First-principles data

Compound; Symmetry; System; Functional; Remark; Volume [Å³ per atom]; experiment
zinc aluminum selenide Zn₃Al₂Se₆; R3; -; GGA-PBEsol; -; 23.4; -
In₃AlP₃As; Amm2; -; BEEF-vdW; -; 25.9; -
TiMo2VTe8; Pmm2; -; r²SCAN+rVV10; -; 26.1; -
Sr₃Zn₂Sn₂ intermetallic; Immm; -3% equibiaxial strain in (001); GGA-PBEsol; -; 29.0; -
VMoPt14; Imm2; -; GGA-PBEsol; -; 14.9; -
Ag7Pd2; I4/mmm; -; GGA-PBEsol; -; 16.1; -
strontium titanium bismuth oxide Sr₂TiBiO₆; R3̄; -; r²SCAN; -; 13.8; -
Ag₃PS₄; I4̄2m; -3% equibiaxial strain in (001); GGA-PBEsol; -; 20.5; unstrained Ag3PS4 (Pmn21): volume 21.32 Å³/atom (diffraction)
KBiSTe; R3m; -; HSE; -; 31.9; -
cesium thallium tantalum chloride CsTlTaCl₆; P3m1; +3% equibiaxial strain in (0001); GGA-PBEsol; -; 29.5; -
Ti₃RhCo₄Ir₄ intermetallic; P2/m; -; PET-OMat-S (machine-learned potential); -; 13.2; -
C₁₄H₂₄Si₂; C2/m; -; HSE06+D3; doubtful: two programs disagree under rVV10; 9.8; volume 10.27 Å³/atom (173 K, diffraction)
nickel silicide Ni₃Si; Fm3̄m; -; MACE-MPA-0 (machine-learned potential); -; 10.8; -
V₂Mn₃CoSn₂ intermetallic; R3m; -; MACE-MPA-0 (machine-learned potential); -; 13.9; -
Ti4CdAu; Pmmn; -; GAM; -; 18.1; -
Na₂Al₂SeS₃; C2; -; HSE; -; 23.5; -
Hf₂CN; I4₁/amd; -; PET-OMat-S (machine-learned potential); -; 12.1; -
copper tin telluride Cu₂SnTe₃; Imm2; -; HSE; -; 29.0; -
Fe₆CoPt₂Ru intermetallic; P4mm; -; SevenNet-0 (machine-learned potential); -; 12.8; -
C2H6Hg; P21/c; at 0.5 GPa; r²SCAN+rVV10; -; 9.9; -
magnesium cadmium zinc sulfide MgCd₃Zn₂S₆; P3m1; -2% equibiaxial strain in (112̄0); GGA-PBEsol; -; 22.1; -
zinc tin phosphide ZnSnP₁₄; Pnma; [010] axis strained uniaxially by -3%; PET-MAD-S 1.6 (machine-learned potential); -; 21.0; -
magnesium gallium tin nitride MgGa₂SnN₄; Pmm2; [010] axis strained uniaxially by -2.4%; SevenNet-l3i5 (machine-learned potential); -; 12.9; -
Zr₅In₂Cd intermetallic; I4/mmm; -; PET-OMat-S (machine-learned potential); -; 22.3; -
Ce₂N₂Cl₅; Cmmm; at a pressure of 3 GPa; MACE-MPA-0 (machine-learned potential); -; 26.5; -
In₄AsSb₃; I4̄2m; -; SOGGA; -; 32.6; -
rubidium thulium selenide RbTmSe₂; R3̄m; -; SevenNet-l3i5 (machine-learned potential); -; 30.5; -
titanium tungsten vanadium carbide TiWV₂C₄; C2/m; -; r²SCAN+D3(BJ); -; 9.4; -
Li₂HgSiS₃Se; Cc; -; PET-OMat-S (machine-learned potential); -; 22.3; -
NbIr₂Al intermetallic; Fm3̄m; -; HSE; -; 15.1; -
C₈H₆N₂O₂Se₄; P1̄; -; r²SCAN+D3(BJ); -; 13.1; -
lanthanum bismuth indium oxide LaBiIn₂O₆; Pmn2₁; -; GGA-PBEsol; -; 13.8; -